Calculations on Ta₇Ni in #229 (+2.25% biaxial strain in the (110) plane, other dimensions held) with HSE06 yield a calculated electronic band gap of 0.00 eV. Calculations on NpMn₂Si₂ in #139 with optB86b-vdW+SOC yield a calculated electronic band gap of 0.00 eV. With PBE0, we obtain for CdHg3S4 in R3m a calculated smallest valence-to-conduction band gap at the same k-point of 1.212 eV. Calculations on InMnVH6 in P312 with GGA-PBEsol yield an E_f of 0.12 eV atom⁻¹. With rev-vdW-DF2, we obtain for CH₅NS₂ in #7 (at 4 GPa) a calculated electronic band gap of 1.17 eV. In experiments on CoIn2 (Fddd), the volume is 18.46 Å³/atom (diffraction). Calculations on CoIn₂ in #70 with r2SCAN+rVV10 yield an atomic volume of 17.8 A^3/atom. With LDA, we obtain for CaGeTe2 in Imma (remark: doubtful: it includes the strain energy of another functional's geometry) an E_f of -0.87 eV atom⁻¹. With HSE06+D3, we obtain for C6Al2Cl10N2S4 in P-1 (+2% uniaxial strain along [001]) a calculated smallest valence-to-conduction band gap at the same k-point of 1.529 eV. With r2SCAN+D3(BJ), we obtain for ordered AlP₀.₄As₀.₂Sb₀.₄ in #44 a harmonic average of the effective mass of holes over crystal directions of 0.271 m_0. With HSE06, we obtain for LaAgSb in #194 a softest optical mode frequency at q = 0 (negative if unstable) of 41.85 1/cm. With SCAN, we obtain for Rb₃NbO₄ in #121 (+4.5% biaxial strain in the (100) plane) an electron band mass of 0.60 m_0. With TASK, we obtain for CaB₂S₄ in #87 (remark: doubtful) a harmonic average of the effective mass of holes over crystal directions of 1.053 m_0. Calculations on ordered SnS₁.₅Se₀.₅ in #156 (+3% biaxial strain in the (0001) plane) with rev-vdW-DF2 yield an electron band mass of 0.35 m_0. Calculations on HfMoSn₂S₈ in #12 (+1.6% biaxial strain in the (001) plane, other dimensions held) with r2SCAN-L yield an average DOS within approximately ±0.4 eV of the Fermi level of 0.461 states/eV per atom. With WC, we obtain for SiTe2 in I4/mcm (at 3 GPa) an average DOS within approximately ±0.2 eV of the Fermi level of 0.520 states/eV per atom. With GGA-PBEsol, we obtain for CrIrZn₄ in #12 (remark: not the ground state) a net magnetic moment μ of 0.00 μB per atom. With MACE-MPA-0 (machine-learned potential), we obtain for MgBeZn₂Se₄ in #121 a single-crystal elastic constant C44 of 37.46 GPa, a Poisson's ratio (Hill) of 0.299, an aggregate compressional wave velocity VP of 4.644 km s⁻¹, a polycrystalline transverse sound velocity of 2.487 km s⁻¹ and a Debye characteristic temperature from elastic data of 291.8 K. Calculations on V2MoTe6 in C2/m with optB86b-vdW (remark: doubtful) yield an average DOS within approximately ±0.2 eV of the Fermi level of 0.426 states/eV per atom. Calculations on Cu4P2BrCl in I-4 with HSE06 yield a calculated electronic band gap of 0.00 eV. With SevenNet-l3i5 (machine-learned potential), we obtain for PbSn₄Se₅ in #12 (+2.4% biaxial strain in the (001) plane, other dimensions held) an E(ε) − E(0) of 10.67 meV atom⁻¹ and a mean in-plane stress (negative in compression) of 2.381 GPa. Calculations on MgCu₅ in #189 with EAM (force field) yield a single-crystal elastic constant C44 of 28.10 GPa, a Poisson's ratio (Hill) of 0.411, an aggregate compressional wave velocity VP of 4.404 km s⁻¹, a polycrystalline transverse sound velocity of 1.712 km s⁻¹ and a Debye characteristic temperature from elastic data of 239.0 K. With PBEsol+DMFT, we obtain for MgLaNi₂Bi₂ in #164 a maximum PM-phase persistent d-shell moment of 0.065 Bohr magnetons, a largest instantaneous d-shell magnetic moment of 0.898 Bohr magnetons and an effective mass enhancement of 1.224. Experiment gives CdS (wurtzite, zincblende) at ambient pressure an electron mass of 0.21 m_e (300 K). With HSE06, we obtain for cadmium sulfide (CdS) in #160 (at 3 GPa) an electron band mass of 0.17 m_0. Calculations on Ni₃S in #12 (at 10 GPa) with SOGGA yield an average DOS within approximately ±0.2 eV of the Fermi level of 0.868 states/eV per atom.